DFT results

Task: estimate the LDA result for the (11-20) surface of nickel monoaluminide (#156) (film thickness 6.8 Å).
Answer: work function φ 4.42 eV
In the lab, NiAl (CsCl structure (B2), Pm-3m) shows a work function of 4.81 eV ((110) face, photoemission low-energy cutoff).

Q: What does r²SCAN give for the (110) surface of BaSc4Al5 (#123) (film thickness 9.8 Å)?
A: The work function φ is 3.01 eV.

Q: What does HSE06 give for a thin film exposing the (100) face of iridium monoboride (~8 Å thick, outermost Ir replaced by Co) (remark: doubtful)?
A: The work function φ is 4.70 eV.

Q: What does optB88-vdW give for the (010) surface of zirconium ditelluride (#12) (film thickness 7.7 Å)?
A: The work function φ is 5.06 eV.

Task: estimate the HSE06 result for the (110) surface of TaFe4Al3 (#123) (film thickness 4.1 Å).
Answer: work function φ 4.44 eV

Task: estimate the r²SCAN result for the (110) surface of Ti3GaC (#12) (film thickness 5.9 Å).
Answer: work function φ 3.13 eV

Q: What does WC give for the (11-20) surface of Ba2Au3 (#166) (film thickness 11.9 Å)?
A: The work function φ is 2.85 eV.

Task: estimate the r2SCAN+SOC result for the (001) surface of ZrTa5Ru6 (#10) (film thickness 20.4 Å).
Answer: work function φ 4.68 eV

Q: What does r²SCAN give for the (10-10) surface of Zr2Pd4ZnAl (#164) (film thickness 3.7 Å)?
A: The work function φ is 3.87 eV.

Q: What does TM give for a sheet of PtNb2S6 (C2/m) (1 layer) (remark: doubtful)?
A: The work function φ is 5.59 eV.

Task: estimate the PBEsol result for a thin film exposing the (100) face of CaPdAgSi2 (thickness ≈ 10 Å).
Answer: work function φ 4.17 eV

Task: estimate the r2SCAN+SOC result for the (100) surface of TaNbSn (#107) (film thickness 7.0 Å).
Answer: work function φ 3.98 eV

Task: estimate the r²SCAN result for the (101) surface of Zr4IrPt (P4/mcc) (8.4 Å film).
Answer: work function φ 3.63 eV

Q: What does HSE06 give for a Sb dopant on a W site (next to 4 S and 2 Se) in a sheet of WSSe (dopant: Sb, 25%) (remark: doubtful: the k-mesh, or the interpolation on it, may be too coarse)?
A: The work function φ is 5.27 eV.

Q: What does HSEsol give for the (100) surface of HfNb2IrO8 (Cmmm) (10.2 Å film)?
A: The work function φ is 5.92 eV.

Task: estimate the AM05 result for the (100) surface of Y2Pt2Bi (P4/mbm) (3.9 Å film) (remark: doubtful).
Answer: work function φ 3.96 eV

Task: estimate the PBEsol result for the (110) surface of Ir2AuZn3 (#123) (film thickness 6.5 Å).
Answer: work function φ 5.05 eV

Task: estimate the HSE06 result for the (100) surface of MoNi2Si2 (#127) (film thickness 13.4 Å).
Answer: work function φ 5.25 eV

Task: estimate the optB88-vdW result for the (110) surface of Pt5Pd3 (#123) (film thickness 3.9 Å).
Answer: work function φ 5.78 eV

Q: What does PBEsol give for the (001) surface of tetragonal cesium superoxide (film thickness 14.3 Å)?
A: The work function φ is 4.09 eV.

Q: What does N12 give for the (010) surface of ordered W0.5Mo0.5GeSi (#38) (film thickness 6.9 Å)?
A: The work function φ is 4.08 eV.

Task: estimate the HSE06 result for the (100) surface of Ti4NbGa3 (#140) (film thickness 10.1 Å).
Answer: work function φ 4.05 eV

Q: What does PBEsol give for the (001) surface of ScZr2Bi (#63) (film thickness 8.5 Å)?
A: The work function φ is 3.72 eV.

Q: What does LDA give for a thin film exposing the (110) face of TiTaMnIr (~9 Å thick, outermost Ir replaced by Co) (remark: doubtful)?
A: The work function φ is 4.65 eV.